Computed values

## elpasolite cesium lithium lanthanum chloride (space group Fm-3m, No. 225)
DFT (PBE) results
D_calc: 3.255 g/cm^3
mean distance to the closest neighbouring atom: 2.893 Å
unit-cell parameter a: 10.84 Å
mean distance d_avg of the 2 nearest atoms from the Cl site: 2.710 Å
measured: a = 10.724 Å (elpasolite (cubic K2NaAlF6 type), powder X-ray diffraction); Cs2LiLaCl6 (elpasolite, Fm-3m): density 3.3 g/cm³ (single crystal, Ce-doped)

## Zn6S3Se2Te (space group P4/mmm)
DFT (PBE) results
D_calc: 5.649 g/cm^3
mean distance to the closest neighbouring atom: 2.586 Å
unit-cell parameter a: 3.769 Å
length of lattice vector c: 16.02 Å
mean distance d_avg of the 6 nearest atoms from the Zn site: 2.667 Å

## simple cubic elemental antimony
DFT (PBEsol) results
D_calc: 7.028 g/cm^3
mean distance to the closest neighbouring atom: 3.064 Å
unit-cell parameter a: 3.064 Å
mean distance d_avg of the 6 nearest atoms from the Sb site: 3.064 Å
measured: a = 3.16 Å (diffraction); Sb (alpha (grey), rhombohedral, R-3m): density 6.68 g/cm³ (298 K)

## Ba2SrHf3O9 (space group P4/mmm)
DFT (PBE) results
D_calc: 7.894 g/cm^3
mean distance to the closest neighbouring atom: 2.255 Å
unit-cell parameter a: 4.180 Å
length of lattice vector c: 12.54 Å
mean distance d_avg of the 5 nearest atoms from the Hf site: 2.086 Å

## ordered Ga0.5In0.5P0.5Sb0.5 (space group Pmm2, No. 25)
DFT (PBEsol) results
D_calc: 5.216 g/cm^3
mean distance to the closest neighbouring atom: 2.519 Å
unit-cell parameter a: 4.186 Å
lattice parameter b: 4.252 Å
length of lattice vector c: 6.033 Å
mean distance d_avg of the 4 nearest atoms from the In site: 2.665 Å

## quartz-type germanium(IV) oxide
DFT (PBEsol) results
D_calc: 4.275 g/cm^3
mean distance to the closest neighbouring atom: 1.751 Å
unit-cell parameter a: 4.977 Å
length of lattice vector c: 5.685 Å
shortest distance between germanium and a neighbouring atom: 1.751 Å
measured: density 4.25 g/cm³ (hexagonal, 298 K), a = 4.987, c = 5.652 Å (alpha-quartz type, 300 K, diffraction)

## Li2O (space group Fm-3m), +2.4% biaxial strain in the (110) plane
DFT (PBEsol) results
D_calc: 1.983 g/cm^3
mean distance to the closest neighbouring atom: 1.988 Å
shortest O–neighbor distance in the first coordination shell: 1.988 Å
longest center-to-vertex distance in the O coordination polyhedron: 2.033 Å
(110) out-of-plane strain: -1.020 %
measured: unstrained Li2O (Fm-3m): density 2.013 g/cm³ (given as specific gravity)

## HfZr2SnTe8 (space group Cm, No. 8)
r²SCAN+D3(BJ) results
D_calc: 6.630 g/cm^3
mean distance to the closest neighbouring atom: 2.895 Å
unit-cell parameter a: 15.11 Å
lattice parameter b: 3.976 Å
length of lattice vector c: 14.18 Å
lattice parameter β (conventional cell): 118.1 deg

## Sc2GaN3 (space group P-3m1, No. 164)
DFT (PBE) results
D_calc: 5.100 g/cm^3
mean distance to the closest neighbouring atom: 2.210 Å
unit-cell parameter a: 3.161 Å
length of lattice vector c: 7.588 Å
mean distance d_avg of the 6 nearest atoms from the Ga site: 2.183 Å

## ordered Zn0.25Cd0.75O (space group P-43m, No. 215), +0.5% biaxial strain in the (001) plane
DFT (PBE) results
D_calc: 6.211 g/cm^3
mean distance to the closest neighbouring atom: 2.090 Å
shortest O–neighbor distance in the first coordination shell: 2.013 Å
longest center-to-vertex distance in the O coordination polyhedron: 2.219 Å
(001) out-of-plane strain: -0.834 %

## zinc-blende aluminium arsenide, -1% biaxial strain in the (001) plane
DFT (PBE) results
D_calc: 3.632 g/cm^3
mean distance to the closest neighbouring atom: 2.473 Å
shortest Al–neighbor distance in the first coordination shell: 2.473 Å
longest center-to-vertex distance in the Al coordination polyhedron: 2.473 Å
(001) out-of-plane strain: 0.935 %
measured: unstrained AlAs (F-43m): density 3.73 g/cm³ (300 K)

## cubic barium metatitanate (space group Pm-3m, No. 221), -0.5% uniaxial strain along [110]
DFT (PBEsol) results
D_calc: 6.166 g/cm^3
mean distance to the closest neighbouring atom: 2.149 Å
shortest O–neighbor distance in the first coordination shell: 1.985 Å
longest center-to-vertex distance in the O coordination polyhedron: 1.992 Å
average strain perpendicular to the loading direction: 0.115 %
measured: unstrained BaTiO3 (cubic, Pm-3m): density 6.02 g/cm³

## AuNiBi2 (space group P-3m1)
DFT (PBE) results
D_calc: 12.09 g/cm^3
mean distance to the closest neighbouring atom: 2.773 Å
unit-cell parameter a: 4.410 Å
length of lattice vector c: 5.495 Å
mean distance d_avg of the 8 nearest atoms from the Au site: 2.937 Å

## PtPb2 (space group P31m, No. 157)
r²SCAN+D3(BJ) results
D_calc: 13.32 g/cm^3
mean distance to the closest neighbouring atom: 2.814 Å
unit-cell parameter a: 6.584 Å
length of lattice vector c: 6.072 Å
mean distance d_avg of the 3 nearest atoms from the Pb site: 2.828 Å

## CsSnClI2 (space group Pmmm, No. 47)
DFT (PBEsol) results
D_calc: 4.421 g/cm^3
mean distance to the closest neighbouring atom: 3.160 Å
unit-cell parameter a: 4.514 Å
lattice parameter b: 5.433 Å
length of lattice vector c: 8.283 Å
mean distance d_avg of the 2 nearest atoms from the Sn site: 2.717 Å

## ordered Ti0.5Zr0.5Si2 (space group Amm2, No. 38)
DFT-LDA results
D_calc: 4.685 g/cm^3
mean distance to the closest neighbouring atom: 2.511 Å
unit-cell parameter a: 3.586 Å
lattice parameter b: 3.568 Å
length of lattice vector c: 13.93 Å
mean distance d_avg of the 10 nearest atoms from the Zr site: 2.760 Å